Calculated properties

| compound | symmetry | system | functional | remark | result | measured |
|---|---|---|---|---|---|---|
| BiSbSTe2 | No. 160 | - | MACE-MPA-0+D3(BJ) (machine-learned potential) | - | Hill-averaged shear modulus G_H 18.36 GPa; Young's modulus (Voigt–Reuss–Hill average) 46.57 GPa; elastic constant C11 70.14 GPa; elastic constant C12 20.43 GPa; elastic constant C13 24.29 GPa; elastic constant C33 36.52 GPa | - |
| Fe2MnSi | No. 166 | ε_biax = -2% in the (11-20) plane | CHGNet 0.3.0 (machine-learned potential) | - | energy difference ΔE with respect to the unstrained lattice 6.812 meV per atom; average in-plane stress (tensile positive) -5.316 GPa | - |
| Al5CuNi2Ru2 | No. 10 | uniaxial strain ε = +2.4% along [001] | PBEsol | - | a 6.353 angstrom; b 2.981 angstrom; length of lattice vector c 6.702 angstrom; mass per unit volume 6.787 g cm⁻³; mean distance to the closest neighbouring atom 2.521 angstrom; d_min(Al–first shell) 2.484 angstrom | - |
| ZnCuO2 | No. 115 | - | LDA | - | ΔE_f -1.08 eV atom⁻¹ | - |
| ordered In1.5Al0.5O3 | No. 146 | R3 chemical order, 50% hetero-pairs | PBEsol | - | volume per atom 11.6 Å³ per atom | - |
| Cd2BiCl | P-6m2 | - | PBE | - | near-Fermi-level density of states (DOS, window half-width ≈ 0.2 eV) 0.269 states/eV per atom; average v_F 4.771 10⁵ m/s | - |
| NbTiGe2 | No. 38 | - | PBE | - | Fermi-level density of states 0.466 states/eV per atom; average v_F 5.477 10⁵ m/s | - |
| LiBSe2 | Cm | at 20 GPa | PET-OMat-S (machine-learned potential) | - | volume per atom 14.1 Å³ per atom | - |
| BiSeBr (bismuth selenobromide) | No. 62 | - | MS2 | doubtful: it includes the strain energy of another functional's geometry | ΔE_f -0.58 eV atom⁻¹ | - |
| Cu2PbGeS4 | I-4 | +2.4% biaxial strain in the (001) plane | PET-MAD-S 1.6 (machine-learned potential) | - | energy difference ΔE with respect to the unstrained lattice 3.196 meV per atom; average in-plane stress (tensile positive) 0.973 GPa | - |
| Mn2Sr2O5 | No. 123 | spin polarization neglected | PBEsol | - | a 5.219 angstrom; length of lattice vector c 3.814 angstrom; mass per unit volume 5.837 g cm⁻³; mean distance to the closest neighbouring atom 2.005 angstrom | - |
| Cd3Br4Cl2 | No. 2 | ε_biax = -2.4% in the (100) plane | r2SCAN | - | conduction-band effective mass 0.30 m_e | - |
| VBrCl | No. 8 | +1% strain along [100], no Poisson relaxation | MACE-MPA-0+D3(BJ) (machine-learned potential) | doubtful | energy difference ΔE with respect to the unstrained lattice 0.523 meV per atom; uniaxial normal stress (compression negative) 0.717 GPa | - |
| Ga2PN | No. 115 | P = 4 GPa | PBEsol | - | calculated band gap E_g 0.00 eV | - |
| SrPbSn2O6 | I-42m | - | PBEsol | - | conduction-band effective mass 0.43 m_e | - |
| In3Ga3AlP7 | R3m | - | r²SCAN+D3(BJ) | - | calculated band gap E_g 1.08 eV | - |
| Al2GaSb3 | No. 156 | uniaxial strain ε = -1.2% along [0001] | GW (G₀W₀@PBE) | - | calculated lowest direct bandgap 0.711 eV | - |
| cubic zirconia | No. 225 | P = 8 GPa | LDA | - | lowest zone-center optical phonon frequency (negative if imaginary) 299.1 cm^-1 | - |
| SnCdO2 | No. 129 | - | rev-vdW-DF2 | - | a 4.140 angstrom; length of lattice vector c 9.398 angstrom; mass per unit volume 5.424 g cm⁻³; mean distance to the closest neighbouring atom 2.255 angstrom | - |
| Mn2Ca3O7 | No. 63 | ε_biax = -1.2% in the (001) plane | LDA | - | net magnetic moment μ 0.50 μB/atom | - |
| NbTi | No. 65 | - | PET-OMat-S (machine-learned potential) | - | Hill-averaged shear modulus G_H 24.95 GPa; Young's modulus (Voigt–Reuss–Hill average) 70.30 GPa; polycrystalline Poisson's ratio ν (Hill average) 0.409; polycrystalline longitudinal sound velocity 4.946 km/s; polycrystalline transverse sound velocity 1.943 km/s; elastic-constant Debye temperature T_D 251.7 K | NbTi (alloy, Im-3m): Debye temperature 236 K (calorimetric, low-temperature specific heat); Ti0.5Nb0.5 (alloy, Im-3m): Young's modulus 85 GPa (polycrystal, annealed 800 °C and water quenched) |
| BiTiBaNaO6 | No. 216 | P = 3 GPa | r2SCAN | - | a 8.046 angstrom; mass per unit volume 6.545 g cm⁻³; mean distance to the closest neighbouring atom 2.141 angstrom; d_min(Na–first shell) 2.845 angstrom; first-shell Na bond distance (max.) 2.845 angstrom; ΔV/V_0 -1.840 % | - |
| CdCl2-type nickel chloride | - | - | r²SCAN+rVV10 | without LO-TO splitting | highest optical phonon frequency at Γ 277 cm^-1 | - |
| cubic sodium selenoantimonate | No. 217 | ε_biax = +2.4% in the (001) plane | PBEsol | - | volume per atom 27.1 Å³ per atom | unstrained Na3SbSe4 (I-43m): volume 26.38 Å³/atom (diffraction) |